Calculated properties

compound  symmetry  case  measured  method  remark  result
K2NaAlF6  Fm-3m  -1.5% biaxial strain in the (111) plane  -  PBEsol  -  energy relative to the unstrained cell 1.786 meV/atom; mean in-plane stress, positive in tension -1.459 GPa
TiSnS4  Cmmm  -  -  PBEsol  -  volume 21.0 Å³/atom
FePt2Ni  P3m1  -  -  PBEsol  -  formation energy -0.04 eV/atom
praseodymium arsenide (PrAs)  Fm-3m  -  -  PBEsol  -  computed band gap 0.00 eV
HfTi3Si2Ge2  Pm  -  -  r2SCAN  -  formation energy -0.69 eV/atom
TiMoN2  P-6m2  -  -  vdW-DF-C09  -  density of states within about 0.2 eV of the Fermi level 0.345 states/eV per atom; mean Fermi velocity 2.088 10⁵ m/s
BiSbO2Se2  Cmmm  -  -  MACE-MPA-0 (machine-learned potential)  doubtful: it relaxed to a cell whose proportions differ from the given one's by over 8%  volume 21.7 Å³/atom
lead zirconate (PbZrO3)  Amm2  -  volume 14.36 Å³/atom (diffraction)  PET-OMat-S (machine-learned potential)  -  volume 15.0 Å³/atom
AgAu2N  P4/mmm  -  -  HSE06  -  computed band gap 0.63 eV
CeRu2Si2  I4/mmm  under biaxial strain of -3% in the (100) plane  -  PBEsol  -  magnetic moment 0.00 μB/atom
MnTeO3  Pnma  -  -  PBE+U  -  formation energy -1.74 eV/atom
OsRuAs4  P2/m  +0.75% strain applied along the [001] axis  -  PBE  without LO-TO splitting  highest zone-center phonon 299 cm-1
NbReS2Te2  P-6m2  -  -  LDA  -  density of states within about 0.2 eV of the Fermi level 1.010 states/eV per atom
ZrTaNb2N4  Pmm2  +2.4% biaxial strain in the (001) plane  -  SevenNet-l3i5 (machine-learned potential)  -  energy relative to the unstrained cell 19.62 meV/atom; mean in-plane stress, positive in tension 11.55 GPa
In4Se3S  -  sheet  -  PBEsol  -  electron effective mass 0.19 m_e
Ti  Im-3m  -  shear modulus 15.3 GPa (β (bcc), 1273 K, average computed from measured single-crystal constants); Ti (P63/mmc): Young's modulus 103 GPa (in compression)  r2SCAN  -  density of states within about 0.2 eV of the Fermi level 1.237 states/eV per atom; mean Fermi velocity 3.431 10⁵ m/s; spin polarisation near the Fermi level 9.93 %; shear modulus (Hill average) 12.86 GPa; Young's modulus (Hill average) 37.02 GPa; elastic constant C11 140.3 GPa
Sc2In2AlN5  C2/m  -  -  PBE  doubtful  hole mass (harmonic mean over directions) 0.755 m_e
Mo3ReTe8  Pmm2  -  -  rev-vdW-DF2  -  formation energy -0.15 eV/atom
rock-salt InN  Fm-3m  -1.5% biaxial strain in the (001) plane  unstrained InN (P63mc): density 6.81 g/cm³ (298 K)  PBEsol  -  density 8.705 g/cm³; mean distance to the nearest neighbour 2.286 Å; shortest distance from N to its first shell of neighbours 2.286 Å; longest distance from N to its first shell of neighbours 2.352 Å; strain normal to the (001) plane 1.361 %
titanium monosilicide (TiSi)  Cmmm  under biaxial strain of +3% in the (001) plane  unstrained TiSi (orthorhombic, Pnma): density 4.34 g/cm³ (printed as specific gravity)  PBE  -  lattice constant a 3.764 Å; lattice constant b 4.314 Å; lattice constant c 3.719 Å; density 4.178 g/cm³; mean distance to the nearest neighbour 2.645 Å; shortest distance from Si to its first shell of neighbours 2.645 Å
silica (SiO2)  P1  under biaxial strain of -1.2% in the (001) plane  unstrained SiO2 (P1): volume 14.74 Å³/atom (diffraction)  PET-MAD-S 1.6 (machine-learned potential)  -  volume 16.8 Å³/atom
ScTaNO  P-6m2  -  -  PBEsol  -  volume 10.7 Å³/atom
GeSi4C5  P3m1  -  -  PBEsol  -  computed band gap 1.28 eV
Ca2TiVO6  P4/mmm  on the lattice of Sr2TiVO6  -  LDA+U  -  density of states within about 0.2 eV of the Fermi level 0.170 states/eV per atom; spin polarisation near the Fermi level 100 %; largest spin moment on one atom 1.045 μB
Fe2CoPd  P4/mmm  -  -  revTPSS  -  density of states within about 0.2 eV of the Fermi level 0.621 states/eV per atom; mean Fermi velocity 3.767 10⁵ m/s; spin polarisation near the Fermi level -56.82 %; largest spin moment on one atom 2.850 μB
Zn8S5Se3  P3m1  -  -  PBEsol  -  electron effective mass 0.14 m_e
ZrSiC2  R3m  under biaxial strain of +3.6% in the (0001) plane  -  PBEsol  -  strain normal to the (0001) plane -1.992 %
SbTaAs2Cl2  P3m1  8 GPa  -  PBE  -  computed band gap 0.00 eV
antiperovskite Fe3GaN  Pm-3m  FM state  -  PBE  -  spin polarisation near the Fermi level -26.77 %; largest spin moment on one atom 1.822 μB
ScIn3B2N6  Cm  -  -  PBEsol  -  density 5.892 g/cm³; mean distance to the nearest neighbour 1.771 Å; lattice constant a 11.76 Å; lattice constant b 3.186 Å; lattice constant c 7.828 Å; β of the conventional cell 107.9 °
Ba2LaSbO6  R-3  -  -  PBE  -  bulk modulus 115 GPa
magnesium plumbide (Mg2Pb)  Fm-3m  under biaxial strain of +0.75% in the (001) plane  -  PET-OMat-S (machine-learned potential)  -  energy relative to the unstrained cell 0.576 meV/atom; mean in-plane stress, positive in tension 0.464 GPa